Calculated properties

When the CrB-type PbBa (001) surface (14.4 Å thick film) is calculated with RPBE+D3, the mean density of states in a window of roughly ±0.2 eV centred on E$_{F}$ is 0.550 states/eV per atom. We ran PBEsol on the (11-20) surface of WC-type NbN (space group P-6m2) (10.3 Å film) and found that its mean density of states in a window of roughly ±0.2 eV centred on E$_{F}$ is 0.468 states/eV per atom. When B20 MnSi (space group P2$_{1}$3) is calculated with RPBE, the mean density of states in a window of roughly ±0.2 eV centred on E$_{F}$ is 0.608 states/eV per atom, the near-E$_{F}$ spin polarization is -52.78 % and the largest local spin magnetic moment μ$_{spin}$ is 1.022 μ_B. When it is measured, the ordered moment is 0.4 μB (B20, for Mn, approximate, helical ordered state). We ran LDA on W$_{2}$NbSi$_{6}$ (space group C2/m) and found that its mean density of states in a window of roughly ±0.2 eV centred on E$_{F}$ is 0.257 states/eV per atom. When the (010) surface of ZrGe2 (space group Cmcm) (22.3 Å film) is calculated with PBEsol, the mean density of states in a window of roughly ±0.2 eV centred on E$_{F}$ is 0.298 states/eV per atom. When a 2D form of orthorhombic WTe$_{2}$ (2 monolayers) is calculated with PBE+D3(BJ), the mean density of states in a window of roughly ±0.2 eV centred on E$_{F}$ is 0.188 states/eV per atom. We ran PBEsol on the NbTaAsP (010) surface (space group Imm2) (6.8 Å thick film) and found that its mean density of states in a window of roughly ±0.2 eV centred on E$_{F}$ is 0.541 states/eV per atom. When the (110) surface of Ni2GeSi (space group Pmm2) (6.8 Å film) is calculated with PBEsol, the mean density of states in a window of roughly ±0.2 eV centred on E$_{F}$ is 0.371 states/eV per atom. When InHg (space group R-3m) is calculated with PBE, the mean density of states in a window of roughly ±0.2 eV centred on E$_{F}$ is 0.418 states/eV per atom and the average v$_{F}$ is 12.08 10⁵ m/s. When FeB (space group Cmcm) is calculated with PBEsol, the mean density of states in a window of roughly ±0.2 eV centred on E$_{F}$ is 0.800 states/eV per atom, the average v$_{F}$ is 2.509 10⁵ m/s, the near-E$_{F}$ spin polarization is -54.88 % and the largest local spin magnetic moment μ$_{spin}$ is 1.187 μ_B. In the lab, FeB (Pnma) shows an ordered moment of 1.1 μB (for Fe, 4 K, magnetisation). We ran PBEsol on the MoPt2-type Pt$_{2}$V (001) surface (4.2 Å thick film) and found that its mean density of states in a window of roughly ±0.2 eV centred on E$_{F}$ is 1.892 states/eV per atom. When LaNi2P2 (space group I4/mmm) is calculated with r2SCAN, the mean density of states in a window of roughly ±0.2 eV centred on E$_{F}$ is 0.393 states/eV per atom.